Calculated properties

rhombohedral perovskite caesium germanium iodide by G0W0 with spin-orbit coupling → calculated band gap 1.33 eV; vs measured: band gap = 1.6 eV
Ba2PtAuBi6 (space group Fm-3m) by r2SCAN+rVV10 → net magnetic moment 0.00 μB/atom